First-principles data

B2 CoFe (space group Pm-3m), (110) surface, 8.0 Å film / GGA-PBE / surface energy 2.32 J m⁻²
As2 Ga4 In3 P5 (space group Cm, no. 8) / GGA-PBEsol / calculated maximum gap around the Fermi energy 0.762 eV / calculated gap between the highest occupied and lowest unoccupied levels 0.762 eV
WSSe (space group R3m), sheet, 3 layers / HSE06@PBE / calculated smallest direct gap 1.242 eV; vs experiment: WSSe (alloy, P63/mmc): optical gap = 1.77 eV (1 layer, micro-photoluminescence peak)
C1 Si7(010) (space group Cm, no. 8), slab thickness = 7.3 Å / GGA-PBEsol / density of states within about 0.2 eV of the Fermi energy 0.213 states/eV per atom
C3 In3 Sc1 (space group P-6m2, no. 187) / GGA-PBEsol (remark: without LO-TO splitting) / highest phonon wavenumber at q = 0 (without LO–TO splitting) 522 1/cm
SrCd2As2 (space group P-3m1), neutral Cd vacancy, under +1.2% of biaxial strain in the (0001) plane (on the ordered crystal's own axes), 30-atom cell / GGA-PBEsol / average outward breathing displacement of the defect's nearest neighbours 0.019 Å / largest displacement magnitude among host-lattice atoms 0.154 Å
ScNbO4 (space group I-4m2) / GGA-PBEsol / orientationally averaged electronic relative permittivity εr,∞ 5.294 / directionally averaged long-wavelength refractive index 2.301 / birefringence (ne − no) -0.136
GaAl4As3Sb2 (space group Cm), neutral Al vacancy (next to 2 As and 2 Sb), 30-atom cell / GGA-PBEsol / calculated maximum gap around the Fermi energy 0.273 eV / calculated gap between the highest occupied and lowest unoccupied levels 0.000 eV
scheelite-type lead(II) molybdate, niobium at the molybdenum position (Nb_{Mo}), 1/4 substitution / r²SCAN (remark: doubtful: the moment doesn't fit the electron count, so bands are partly filled on this k-mesh) / total spin moment per cell 0.695 Bohr magnetons / maximum site-projected spin moment 0.067 Bohr magnetons
Ge1 Se1 Sn1 Te1(11-20) (space group R3m, no. 160), slab thickness = 6.3 Å / GGA-PBEsol / electron affinity χ 4.22 eV
Ta2Se (space group P4/nmm), (100) surface, 5.0 Å film / MACE-MPA-0 (machine-learned potential) / surface energy 1.75 J m⁻²
Co1 Ni1 Pd1(11-20) (space group P3m1, no. 156), slab thickness = 3.9 Å / vdW-DF2 / magnetic moment 1.00 μ_B/atom
w-aluminium nitride, neutral vacancy on the aluminum sublattice (V_{Al}), supercell of 36 atoms / r²SCAN / average outward breathing displacement of the defect's nearest neighbours 0.186 Å / largest displacement magnitude among host-lattice atoms 0.197 Å
KNaTe (space group Pnma), (001) surface, 18.7 Å film / PBE+D4 / electron affinity χ 1.81 eV
Al1 Ga1 In3 N8 Sc1 Y2 (space group Cm, no. 8) / PET-OMAD-S (machine-learned potential) (remark: doubtful: the cell and its end members may not have kept one structure) / alloy formation enthalpy from the Cm parent compounds Y3In3AlGaN8 and Sc3In3AlGaN8 20.55 meV atom⁻¹
Li2PbGeSe4 (space group I-4), Sb substituting for Pb, 1 in 4 / GGA-PBEsol / a 5.964 Å / c-axis length 12.23 Å / average nearest-neighbor distance at the 4-coordinate dopant site 2.782 Å / ΔV_atom/V_atom -0.565 %